GeS2 (I-42d) was studied in PBEsol, where its average volume per atom equals 23.4 Å³/atom. Measurements on it find a volume of 22.88 Å³/atom (diffraction).

Within r2SCAN, Mg3RuPd2InGe2 (Amm2) is found to have a θD from elastic constants of 304.6 K.

Within r2SCAN+rVV10, Ti2TaV3C4 (P-3m1) (at 8 GPa) is found to have a net magnetic moment μ of 0.23 μB/atom.

cubic W6SnPb (Pm-3) was studied in r2SCAN, where its formation energy equals 0.61 eV per atom.